Simulation summary

In₂Au₃Tm (P3̄m1, #164)
functional: DFT-PBE
volume: 21.1 Å³/atom

GaLiF₄ (P3, #143)
functional: DFT-r2SCAN
volume: 10.3 Å³/atom

MoVRbCl₆ (P3m1, #156)
functional: DFT-PBE
volume: 30.4 Å³/atom

CrSr₂O₃ (Cmcm, #63)
functional: r2SCAN+U
volume: 15.6 Å³/atom

Bi₂ThCs₂ (Ibam, #72)
functional: r2SCAN+rVV10
volume: 54.3 Å³/atom

Cu₂AgNa₃O₆ (C2/m, #12)
functional: r2SCAN+rVV10
volume: 11.7 Å³/atom

NiMg (Pm3̄m, #221)
functional: DFT-r2SCAN
volume: 13.7 Å³/atom

ReCrO₄ (C2/m, #12)
functional: r2SCAN+U
volume: 10.3 Å³/atom
measured: volume 10.23 Å³/atom (diffraction)

Zr2TiCu3 (P63/mmc)
functional: DFT-PBEsol
volume: 15.5 Å³/atom

Al₄FeMo (P6₄22, #181)
functional: DFT-r2SCAN
volume: 14.4 Å³/atom

Rh₄Te (P4/nmm, #129)
functional: DFT-PBE
volume: 16.1 Å³/atom

calcium tellurate (Pbcn, #60)
functional: DFT-r2SCAN
volume: 13.8 Å³/atom
measured: CaTeO4 (Pna21): volume 16.87 Å³/atom (293 K, diffraction)

CuGaBr4 (I-4)
functional: DFT-r2SCAN
volume: 29.8 Å³/atom

Mg4RhAu (I4/mcm)
functional: DFT-PBE
volume: 19.8 Å³/atom

ReZrB (P6̄2m, #189)
functional: DFT-r2SCAN
volume: 13.8 Å³/atom

Mo2Ni4As3 (Amm2), no spin
functional: DFT-PBE
volume: 13.4 Å³/atom